* C6H6N2O4S (Cc): M06-HF calculated band-gap energy 9.5 eV
* PbCo2F6 (P-31m): DFT-HSE06 calculated band-gap energy 4.9 eV
* VNb3C2N2 (P3m1): DFT-HSE06 calculated band-gap energy 0.0 eV
* TlSnSbBr6 (P312), -2.4% equibiaxial strain in (0001): DFT-HSE06 calculated band-gap energy 2.7 eV
* ZnCdHg3S2Te3 (Pm): r²SCANh calculated band-gap energy 0.2 eV
* Sn3SeTe2 (I4/mmm): HSE03 calculated band-gap energy 0.0 eV
* InCuPbS3 (Cmcm): DFT-HSE06 (remark: doubtful: the k-points may have missed a band edge, or a crossing of bands) calculated band-gap energy 1.4 eV
* famatinite-type Cu3AsSe4, +1.8% shear, axes [100] and [001]: DFT-r2SCAN calculated band-gap energy 0.0 eV; vs expt.: unstrained Cu3AsSe4 (I-42m): band gap 0.88 eV (298 K)
* Ge2SeTe, sheet, -1.5% biaxial strain in its plane: GW (G0W0@r²SCAN) calculated band-gap energy 0.7 eV
* In3Te2 (R-3m), P = 3 GPa: WC calculated band-gap energy 0.0 eV
* CSe2 (Pa-3), P = 1.5 GPa: DD-r²SCANH calculated band-gap energy 3.6 eV
* WCr2PtC (P4/mmm), -0.5% biaxial strain in the (001) plane: HISS calculated band-gap energy 0.0 eV
* TaAg2Al2Ge (I4/mmm), lattice parameters set to TaNi2Al2Ge values: DFT-HSE06 calculated band-gap energy 0.0 eV
* zircon ScVO4, +1.5% equibiaxial strain in (110): DFT-PBEsol calculated band-gap energy 2.6 eV; vs expt.: unstrained ScVO4 (I41/amd): optical gap 3.49 eV (77 K, lowest band of the luminescence excitation spectrum)
* IF5 (Cmc21), P = 2 GPa: GW (G0W0@r²SCAN) calculated band-gap energy 8.3 eV
* Hf3Zr2N4 (C2/m): MS-B86bl calculated band-gap energy 0.0 eV